{"compound": "AlMgY", "space_group": "P-62m", "system": "(10-10) facet, film 12.6 angstroms in thickness", "method": "LDA", "work function φ [eV]": 3.39}
{"compound": "AuInLu", "space_group": "P-62m", "system": "(10-10) facet, film 13.3 angstroms in thickness", "method": "HSE06", "work function φ [eV]": 3.82}
{"compound": "Ag8Ga", "space_group": "I4/mmm", "system": "(110) facet, film 12.1 angstroms in thickness", "method": "r2SCAN+SOC", "work function φ [eV]": 4.13}
{"compound": "TiTe2 (titanium ditelluride)", "space_group": "P63mc", "system": "2D sheet, 2 monolayers", "experimental value": "TiTe2 (1T-CdI2 type, P-3m1): work function 5.5 eV ((001) face, very-low-energy electron diffraction)", "method": "r2SCAN+D3(BJ)", "remark": "doubtful: the result may have an error that comes from the set-up or the analysis", "work function φ [eV]": 4.96}
{"compound": "Cr3Ru", "space_group": "P4/mmm", "system": "(110) facet, film 6.0 angstroms in thickness", "method": "r2SCAN", "remark": "doubtful", "work function φ [eV]": 4.69}
{"compound": "HfTi2Ge2", "space_group": "P4/mbm", "system": "(101) surface, 12.2 Å film", "method": "r2SCAN+SOC", "work function φ [eV]": 3.81}
{"compound": "GeSbTe3", "space_group": "R3m", "system": "2D sheet, 2 monolayers", "method": "LDA", "remark": "doubtful", "work function φ [eV]": 4.97}
{"compound": "Hf3Pd2Ru", "space_group": "P4/mmm", "system": "(110) facet, film 9.0 angstroms in thickness", "method": "HISS", "work function φ [eV]": 4.01}
{"compound": "HfSiW", "system": "(100)-oriented film, thickness t ≈ 10 Å", "method": "MGGAC", "work function φ [eV]": 3.46}
{"compound": "MgRhSb", "space_group": "F-43m", "system": "(110) surface, 10.9 Å film", "method": "r2SCAN", "work function φ [eV]": 4.21}
{"compound": "Y6CSe5", "space_group": "C2/m", "system": "(010) surface, 5.9 Å film", "method": "r2SCAN+SOC", "work function φ [eV]": 2.76}
{"compound": "AgAl4Cu2", "space_group": "I4mm", "system": "(100) facet, film 5.5 angstroms in thickness", "method": "v2-sregTM", "remark": "doubtful: the cells may differ in a second way, such as a distortion that only some of them made, so their differences needn't come from the stated change", "work function φ [eV]": 4.06}
{"compound": "MoPd2", "space_group": "Cmcm", "system": "(110) facet, film 8.3 angstroms in thickness", "method": "LDA", "work function φ [eV]": 4.50}
{"compound": "NbP2 (niobium diphosphide)", "space_group": "C2/m", "system": "(110) facet, film 6.0 angstroms in thickness", "method": "LDA", "work function φ [eV]": 5.20}
{"compound": "Ti6Bi2P", "system": "(10-10) film, about 12 Å thick (on the ordered crystal's own axes), with Ta for the outermost Ti", "method": "PBEsol", "work function φ [eV]": 4.13}
{"compound": "In2Mg5Sn2", "system": "(001)-oriented film, thickness ≈ 12 Å, indices referred to the ordered cell, Ga substituted for the outermost In", "method": "PBEsol", "work function φ [eV]": 3.79}